B3NAs2 [Imm2] by PET-MAD-S 1.6 (machine-learned potential) → cell volume per atom 10.8 Å^3/atom
HfTiN [Pmn21], +1.2% biaxial strain parallel to (010) by PET-OMAD-S (machine-learned potential) → cell volume per atom 13.6 Å^3/atom
half-Heusler magnesium silver antimonide, +1.2% biaxial strain parallel to (001) by MACE-MPA-0 (machine-learned potential) → cell volume per atom 23.9 Å^3/atom; vs measured: unstrained MgAgSb (I-4c2): volume = 22.27 Å³/atom (diffraction)
Ba2SrTi3O9 [Cmmm], +1.2% uniaxial strain along [100] by DFT-PBEsol → cell volume per atom 12.4 Å^3/atom